{"compound": "CsRbPdBr5F", "space_group": "#44", "method": "r2SCAN", "theoretical density [g/cm3]": 4.287, "mean nearest-neighbor separation [Å]": 2.634, "unit-cell edge length a [Å]": 7.307, "cell length b [Å]": 7.461, "lattice parameter c [Å]": 10.56, "d_avg (F site to first-shell neighbours) [Å]": 1.982}
{"compound": "niobium(IV) sulfide (NbS2)", "space_group": "#164", "method": "PBE+D3(BJ)", "theoretical density [g/cm3]": 4.773, "mean nearest-neighbor separation [Å]": 2.467, "unit-cell edge length a [Å]": 3.317, "lattice parameter c [Å]": 5.732, "mean Nb-site bond distance (CN = 6) [Å]": 2.467, "experiment": "NbS2 (P-3m1): a = 3.42, c = 5.938 Å (film, 293 K, synchrotron powder XRD); NbS2 (rhombohedral, R3m): density 4.4 g/cm³ (298 K)"}
{"compound": "HfWO2", "space_group": "#174", "method": "PBE", "theoretical density [g/cm3]": 13.60, "mean nearest-neighbor separation [Å]": 2.134, "unit-cell edge length a [Å]": 4.935, "lattice parameter c [Å]": 6.847, "d_avg (Hf site to first-shell neighbours) [Å]": 2.157}
{"compound": "RbCoPBr", "space_group": "Cc", "method": "PBEsol", "theoretical density [g/cm3]": 3.839, "mean nearest-neighbor separation [Å]": 2.509, "unit-cell edge length a [Å]": 8.109, "cell length b [Å]": 11.50, "lattice parameter c [Å]": 4.986, "conventional unit-cell parameter β [degrees]": 108.2}
{"compound": "WCo2", "space_group": "I4/mmm", "method": "PBEsol", "remark": "doubtful", "theoretical density [g/cm3]": 13.98}
{"compound": "A15 V3Ge", "system": "-3% biaxial strain in the (001) plane", "method": "LDA", "theoretical density [g/cm3]": 7.584, "mean nearest-neighbor separation [Å]": 2.313, "shortest Ge–X distance (X in the first shell) [Å]": 2.557, "longest center-to-vertex distance in the Ge coordination polyhedron [Å]": 2.638, "strain perpendicular to the (001) plane [%]": 3.359}
{"compound": "L10 PtZn", "method": "PBEsol", "theoretical density [g/cm3]": 15.46, "mean nearest-neighbor separation [Å]": 2.655, "unit-cell edge length a [Å]": 2.836, "lattice parameter c [Å]": 3.478, "mean Pt-site bond distance (CN = 12) [Å]": 2.715, "experiment": "a = 2.864, c = 3.51 Å (diffraction)"}
{"compound": "Bi2InGaO6", "space_group": "P-6m2", "method": "PBEsol", "theoretical density [g/cm3]": 8.082, "mean nearest-neighbor separation [Å]": 2.092, "unit-cell edge length a [Å]": 3.675, "lattice parameter c [Å]": 12.27, "mean Bi-site bond distance (CN = 6) [Å]": 2.381}
{"compound": "PbCaZr2O6", "space_group": "P4/mmm", "method": "PBE", "theoretical density [g/cm3]": 6.066, "mean nearest-neighbor separation [Å]": 2.240, "unit-cell edge length a [Å]": 4.158, "lattice parameter c [Å]": 8.325, "mean Zr-site bond distance (CN = 6) [Å]": 2.080}
{"compound": "zinc-blende aluminum monophosphide", "space_group": "#216", "system": "-1% biaxial strain in the (110) plane", "method": "PBE", "theoretical density [g/cm3]": 2.339, "mean nearest-neighbor separation [Å]": 2.368, "shortest Al–X distance (X in the first shell) [Å]": 2.368, "longest center-to-vertex distance in the Al coordination polyhedron [Å]": 2.378, "strain perpendicular to the (110) plane [%]": 0.635, "experiment": "unstrained AlP (cubic, F-43m): density 2.4 g/cm³ (300 K)"}
{"compound": "ordered Sc0.25Al0.75N", "space_group": "#156", "method": "PBEsol", "theoretical density [g/cm3]": 3.325, "mean nearest-neighbor separation [Å]": 1.916, "unit-cell edge length a [Å]": 3.199, "lattice parameter c [Å]": 10.25, "mean Al-site bond distance (CN = 4) [Å]": 1.920}
{"compound": "barium manganese trioxide (BaMnO3)", "space_group": "#221", "method": "PBE", "theoretical density [g/cm3]": 6.597, "mean nearest-neighbor separation [Å]": 2.125, "unit-cell edge length a [Å]": 3.925, "mean Ba-site bond distance (CN = 8) [Å]": 2.776, "experiment": "BaMnO3 (β, hexagonal, P63/mmc): density 6.11 g/cm³ (X-ray density)"}
{"compound": "NaCl-type tin monophosphide", "system": "-4.5% uniaxial strain along [001]", "method": "PBEsol", "theoretical density [g/cm3]": 6.114, "mean nearest-neighbor separation [Å]": 2.634, "shortest Sn–X distance (X in the first shell) [Å]": 2.634, "longest center-to-vertex distance in the Sn coordination polyhedron [Å]": 2.778, "mean ε_trans [%]": 0.717, "experiment": "SnP (NaCl type, Fm-3m): density 5.86 g/cm³ (high-pressure phase quenched to ambient, powder X-ray diffraction)"}
{"compound": "Mg2PTe2", "space_group": "#194", "method": "PBE+D3(BJ)", "theoretical density [g/cm3]": 4.806, "mean nearest-neighbor separation [Å]": 2.767, "unit-cell edge length a [Å]": 3.843, "lattice parameter c [Å]": 18.09, "mean P-site bond distance (CN = 6) [Å]": 2.631}
{"compound": "La2Cu2I", "space_group": "#187", "method": "PBEsol", "theoretical density [g/cm3]": 6.766, "mean nearest-neighbor separation [Å]": 2.874, "unit-cell edge length a [Å]": 4.197, "lattice parameter c [Å]": 8.555, "mean Cu-site bond distance (CN = 3) [Å]": 2.423}
{"compound": "δ′-NbN", "space_group": "P63/mmc", "method": "LDA", "theoretical density [g/cm3]": 8.482, "mean nearest-neighbor separation [Å]": 2.208, "unit-cell edge length a [Å]": 2.891, "lattice parameter c [Å]": 5.783, "shortest Nb nearest-neighbor distance [Å]": 2.208, "experiment": "a = 2.968, c = 5.548 Å (hexagonal); NbN (phase not stated): density 8.4 g/cm³ (298 K)"}
{"compound": "perovskite-type LaRh3B", "system": "+2.25% uniaxial strain along [001]", "method": "PBEsol", "theoretical density [g/cm3]": 9.993, "mean nearest-neighbor separation [Å]": 2.286, "shortest B–X distance (X in the first shell) [Å]": 2.100, "longest center-to-vertex distance in the B coordination polyhedron [Å]": 2.159, "mean ε_trans [%]": -0.567}
{"compound": "Hf4C3N", "space_group": "#221", "system": "+0.8% biaxial strain in the (001) plane", "method": "PBE", "theoretical density [g/cm3]": 12.71, "mean nearest-neighbor separation [Å]": 2.302, "shortest Hf–X distance (X in the first shell) [Å]": 2.302, "longest center-to-vertex distance in the Hf coordination polyhedron [Å]": 2.328, "strain perpendicular to the (001) plane [%]": -0.310}
{"compound": "AlB3P4", "space_group": "#44", "method": "r²SCAN+D3(BJ)", "theoretical density [g/cm3]": 2.116, "mean nearest-neighbor separation [Å]": 1.911, "unit-cell edge length a [Å]": 3.343, "cell length b [Å]": 14.42, "lattice parameter c [Å]": 5.969, "d_avg (P site to first-shell neighbours) [Å]": 1.913}
{"compound": "MgCd2TeO6", "space_group": "Fm-3m", "method": "PBE", "theoretical density [g/cm3]": 6.444, "mean nearest-neighbor separation [Å]": 2.101, "unit-cell edge length a [Å]": 7.869, "mean Cd-site bond distance (CN = 12) [Å]": 2.783}
{"compound": "Pb3S2Se", "space_group": "#63", "method": "PBE", "remark": "doubtful: the cells may differ in a second way, such as a distortion that only some of them made, so their differences needn't come from the stated change", "theoretical density [g/cm3]": 7.530, "mean nearest-neighbor separation [Å]": 2.992}
{"compound": "ThCr2Si2-type Co2ScSi2", "method": "PBE", "theoretical density [g/cm3]": 5.323, "mean nearest-neighbor separation [Å]": 2.377, "unit-cell edge length a [Å]": 3.770, "lattice parameter c [Å]": 9.612, "mean Sc-site bond distance (CN = 16) [Å]": 2.987}
{"compound": "Ca2Si3C", "space_group": "#155", "method": "PBE", "theoretical density [g/cm3]": 2.723, "mean nearest-neighbor separation [Å]": 2.305, "unit-cell edge length a [Å]": 8.360, "lattice parameter c [Å]": 10.66, "d_avg (Ca site to first-shell neighbours) [Å]": 3.281}
{"compound": "FeMn2Ni3", "space_group": "P4mm", "method": "PBEsol", "theoretical density [g/cm3]": 9.027, "mean nearest-neighbor separation [Å]": 2.426, "unit-cell edge length a [Å]": 2.426, "lattice parameter c [Å]": 10.69, "mean Mn-site bond distance (CN = 12) [Å]": 2.459}